Computed values

Task: estimate the MS-B86bl result for a (100) film of V-Rh compound V4Rh5 (approximately 8 Å thick, {110} in cubic notation, with iridium replacing the outermost rhodium).
Answer: electron work function 4.46 eV

Task: estimate the HSE06 result for the tetragonal Cs2TeCl4I2 (101) surface (I4/mmm, no. 139) (film thickness 6.3 Å).
Answer: ionisation energy 6.30 eV

Q: What does HSE06 give for indium incorporated on the palladium sublattice (site 3 of 3) in monoclinic Y-Pd-Cu compound YPd6Cu6 (C2/m, no. 12) (1 in every 12 substituted)?
A: The ΔE_sub is -0.27 eV.

Task: estimate the PBEsol result for sulfur incorporated on the selenium sublattice (site 2 of 3) in a sheet of copper niobium selenide (CuNb2Se6) (1 in every 18 substituted) (remark: doubtful).
Answer: electron work function 5.06 eV

Q: What does PBEsol give for the (110) surface of YbCeSe3 (Cmcm) (11.4 Å film) (remark: doubtful)?
A: The near-Fermi-level density of states (DOS, window half-width ≈ 0.2 eV) is 4.561 states/eV per atom.

Task: estimate the PBEsol result for a neutral Mo vacancy in TiMoN2 (P63/mmc) (32-atom cell).
Answer: near-Fermi-level density of states (DOS, window half-width ≈ 0.4 eV) 0.475 states/eV per atom

Task: estimate the PBEsol result for tin incorporated on the germanium sublattice in monoclinic ordered Si1.5Ge0.5C (P2, no. 3) (1 in every 4 substituted).
Answer: near-Fermi-level density of states (DOS, window half-width ≈ 0.4 eV) 0.123 states/eV per atom

Task: estimate the r2SCAN result for the (110) surface of Ca2Ge3O8 (C2/m) (5.1 Å film).
Answer: CBM depth below vacuum 3.44 eV

Q: What does SCAN+rVV10 give for scandium incorporated on the yttrium sublattice in hexagonal yttrium manganese aluminum silicide (Y3MnAl3Si2) (P-62m, no. 189) (1 in every 9 substituted) (remark: not the ground state)?
A: The near-Fermi-level density of states (DOS, window half-width ≈ 0.4 eV) is 0.410 states/eV per atom, the spin polarization near the Fermi level is -17.53 %, the total magnetic moment per cell is 7.232 μB and the largest local magnetic moment (spin contribution) is 2.985 μB.

Task: estimate the LDA result for antimony incorporated on the germanium sublattice in tetragonal platinum aluminum germanide (Pt7AlGe2) (I4/mmm, no. 139) (1 in every 6 substituted).
Answer: near-Fermi-level density of states (DOS, window half-width ≈ 0.4 eV) 0.410 states/eV per atom

Q: What does GAM give for a neutral scandium-on-calcium antisite defect in tetragonal calcium scandium antimonide (CaScSb) (P4/nmm, no. 129) (24-atom supercell)?
A: The near-Fermi-level density of states (DOS, window half-width ≈ 0.4 eV) is 0.979 states/eV per atom.

Q: What does rVV10 give for MgVI4 (P2/m)?
A: The compression modulus is 22 GPa.

Task: estimate the LDA result for the tetragonal ordered Rb2S0.5Se0.5 (101) surface (P4/mmm, no. 123) (film thickness 18.0 Å).
Answer: CBM depth below vacuum 1.61 eV

Q: What does HSE06 give for a neutral vacant silicon site (next to 6 Ir and 3 Ti) in trigonal titanium iridium silicide (TiIrSi) (P31m, no. 157) (27-atom cell, chemical potentials of the pure elements) (remark: doubtful: it includes the strain energy of another functional's geometry)?
A: The formation energy is 2.95 eV.

Task: estimate the r2SCAN result for the (001) facet of orthorhombic strontium lanthanum fluoride (Sr2LaF8) (Immm, no. 71) (film thickness 12.1 Å).
Answer: near-Fermi-level density of states (DOS, window half-width ≈ 0.2 eV) 0.730 states/eV per atom

Task: estimate the SevenNet-l3i5 (machine-learned potential) result for indium incorporated on the calcium sublattice (site 2 of 3) in monoclinic ordered Sr0.25Ca0.75HfO3 (Pm, no. 6) (1 in every 6 substituted).
Answer: ΔE_sub 4.69 eV

Task: estimate the HSE06 result for rhombohedral Mg-Ti-Rh compound Mg3TiRh4 (R-3m, no. 166).
Answer: calculated bandgap energy 0.00 eV

Task: estimate the HSE03 result for a neutral tungsten-on-niobium antisite defect in rhombohedral Nb-W compound Nb3W (R-3m, no. 166) (32-atom supercell).
Answer: near-Fermi-level density of states (DOS, window half-width ≈ 0.4 eV) 0.967 states/eV per atom

Q: What does r2SCAN give for NiBF5 (C2/c) (remark: not the ground state)?
A: The length of lattice vector a is 7.328 Å, the b is 7.042 Å and the unit-cell edge length c is 7.165 Å.

Task: estimate the r2SCAN result for zirconium incorporated on the bismuth sublattice (site 2 of 2) in beta-bismuth tantalate (1 in every 4 substituted).
Answer: length of lattice vector a 5.434 Å, b 7.765 Å, unit-cell edge length c 7.659 Å, average distance from the impurity site to the 7 nearest atoms 2.214 Å and volumetric strain based on volume per atom -3.635 %

Q: What does MS-B86bl give for the (100) surface of CdZn4S4Se (I-4m2) (7.8 Å film) (remark: doubtful: it includes the strain energy of another functional's geometry)?
A: The E_surf is 0.31 J/m2.

Task: estimate the HSE06 result for the (11-20) surface of KLuO2 (R-3m) (10.1 Å film).
Answer: CBM depth below vacuum 1.06 eV

Q: What does SevenNet-0 (machine-learned potential) give for a neutral iron-on-manganese antisite defect in tetragonal Ti2MnFeRh2Al2 (P-4m2, no. 115) (32-atom cell, chemical potentials of the pure elements)?
A: The formation energy is -0.31 eV.

Task: estimate the BEEF-vdW result for orthorhombic Au-Ag-Ga compound AuAg4Ga (Amm2, no. 38).
Answer: near-Fermi-level density of states (DOS, window half-width ≈ 0.4 eV) 0.267 states/eV per atom

Task: estimate the HSE03 result for phosphorus incorporated on the selenium sublattice (next to 1 Mg and 3 Zn) in trigonal ordered Mg0.5Zn0.5Se (P3m1, no. 156) (1 in every 18 substituted).
Answer: calculated maximum bandgap in the neighbourhood of the Fermi energy 2.174 eV and largest local magnetic moment (spin contribution) 0.168 μB

Q: What does vdW-DF3-opt1 give for antimony incorporated on the silicon sublattice in orthorhombic tantalum iridium silicide (TaIrSi) (Pnma, no. 62) (1 in every 8 substituted)?
A: The near-Fermi-level density of states (DOS, window half-width ≈ 0.4 eV) is 0.370 states/eV per atom.

Task: estimate the TM result for titanium incorporated on the scandium sublattice in tetragonal Sc-Mo-Al compound Sc4MoAl3 (I4/mmm, no. 139) (dopant: Ti, 5%) (remark: doubtful: the average over energy may be far from the value at the Fermi level itself, and can even change the other way).
Answer: near-Fermi-level density of states (DOS, window half-width ≈ 0.4 eV) 0.584 states/eV per atom

Task: estimate the LDA+U result for rosiaite-type manganese antimonate.
Answer: magnetic moment per atom 0.56 μB/atom
In the lab, MnSb2O6 (P-31m) shows a saturation moment per atom of 0.5444 μB (powder, in a saturating field, 2.4 K, pulsed-field magnetisation up to 25 T).

Task: estimate the r2SCAN result for the hexagonal Ti-Ga-Sn compound Ti4GaSn (11-20) surface (P-6m2, no. 187) (film thickness 9.2 Å).
Answer: mean nearest-neighbour distance 2.700 Å, z_max − z_min of the slab's atomic positions 7.973 Å and closest atom–atom distance 2.628 Å

Q: What does HSE06 give for trigonal Sc-Ag-Zn compound Sc3AgZn8 (P3m1, no. 156)?
A: The near-Fermi-level density of states (DOS, window half-width ≈ 0.4 eV) is 0.422 states/eV per atom.

Q: What does PBEsol give for orthorhombic ordered CsMg0.5Zn0.5TlF4 (Amm2, no. 38)?
A: The orientationally averaged effective hole mass (harmonic average) is 1.373 mₑ and the mixing enthalpy with respect to I4mm CsMgTlF4 and I4mm CsZnTlF4 is 1.257 meV per atom.

Task: estimate the r2SCAN result for Fe substituting for W in WSi2O6 (C2/c) (1 in 4).
Answer: length of lattice vector a 9.778 Å, b 8.593 Å, unit-cell edge length c 5.220 Å, average distance from the impurity site to the 6 nearest atoms 2.073 Å and volumetric strain based on volume per atom 1.702 %